Experiment gives Mo2As3 (C2/m) b = 3.235, c = 9.643 Å (quoted from ICSD 43184, on the paper's own axes). r2SCAN meta-GGA gives Mo2As3 (No. 12) (uniaxially strained by +2% along [001]) a unit cell dimension a of 13.62 angstrom, a lattice constant b of 3.231 angstrom, a unit-cell edge length c of 9.858 angstrom, a crystallographic density Dx of 7.856 g/cm3, an average nearest-neighbor distance of 2.514 angstrom and a min. As–1NN distance of 2.482 angstrom.
r²SCAN+rVV10 gives Fe6NiCo (No. 65) (+6.75% shear deformation between [010] and [100]) a N(E) within ~0.2 eV of EF of 0.581 states/eV per atom, a DOS spin polarization near EF of -55.79 % and a maximum site-projected spin moment of 2.862 Bohr magnetons.
vdW-DF2 predicts that Ru6Co (No. 166) has a N(E) within ~0.2 eV of EF of 1.216 states/eV per atom, a DOS spin polarization near EF of -1.23 % and a maximum site-projected spin moment of 0.823 Bohr magnetons.
r²SCAN+rVV10 predicts that CdPb5S3Te3 (No. 156) has a formation energy of -0.57 eV atom⁻¹.
GFN1-xTB (tight binding) predicts that ordered Si0.125Ge0.875 (No. 115) (uniaxially strained by +1.5% along [001]) has a volume of 24.2 Å3/atom.
PBEsol+DMFT predicts that Al5W2Ti (No. 123) has a computed band gap of 0.00 eV.
HSE06 hybrid DFT predicts that Ag2O3 (No. 43) (+1.12% shear deformation between [010] and [001]) has a computed band gap of 1.90 eV.
r2SCAN meta-GGA gives Al2Ga2NP3 (No. 156) (uniaxially strained by +1.5% along [0001]) a computed band gap of 0.46 eV.
r2SCAN meta-GGA predicts that Nb3ScC2P2 (No. 156) (uniaxially strained by -0.5% along [1-100]) has a volume of 13.9 Å3/atom.
HSE06+D3(BJ) gives P2AsSe2 (No. 12) a computed Eg^dir of 0.795 eV.
PET-MAD-S 1.6 (machine-learned potential) gives Cu5Al4 (I4/mmm) a volume of 13.0 Å3/atom.
AM05 gives AlMgCuSe3 (No. 8) (remark: doubtful) a directionally averaged hole effective mass (harmonic mean) of 0.886 mₑ.
PET-OMAD-S (machine-learned potential) predicts that CrVB2 (No. 38) has a volume of 8.5 Å3/atom.
rev-vdW-DF2 predicts that C4H11NO2Te (No. 31) has an electron effective mass m* of 0.98 mₑ.
r2SCAN meta-GGA predicts that AgCu2RhMg4 (No. 166) has a formation energy of -0.22 eV atom⁻¹.
Measurements on unstrained InSe (rhombohedral, R3m) find a smallest direct gap of 1.35 eV. revM11 predicts that gamma-InSe (uniaxially strained by +2% along [1-100]) has a computed Eg^dir of 4.847 eV.
SevenNet-0 (machine-learned potential) predicts that ordered K0.25Rb0.75I (No. 65) (remark: without LO-TO splitting) has an ω_max(Γ) of 88 cm⁻¹.
DFT-LDA predicts that SnReS4 (C2/m) (at 2 GPa) has a magnetization M of 0.00 μB per atom.
r2SCAN meta-GGA predicts that AlCuAgNi (No. 47) (+3% equibiaxial strain in (001)) has a volume of 13.4 Å3/atom.
r²SCAN+rVV10 predicts that C2N2O6S2 (C2/c) (at 6 GPa) has a computed Eg^dir of 4.038 eV.
DFT (PBEsol) predicts that SnAgRhTi (No. 216) has a volume of 16.4 Å3/atom.
r2SCAN meta-GGA predicts that M-type TaLuO4 (No. 15) (+0.5% equibiaxial strain in (001)) has a computed Eg^dir of 4.727 eV.
DFT (PBEsol) predicts that Ag3Pd5 (Imm2) has a N(E) within ~0.2 eV of EF of 0.912 states/eV per atom.
SevenNet-0 (machine-learned potential) gives NdLuO2 (No. 166) a lowest Γ-point phonon frequency excluding acoustic modes (imaginary reported as negative) of 84.02 cm⁻¹.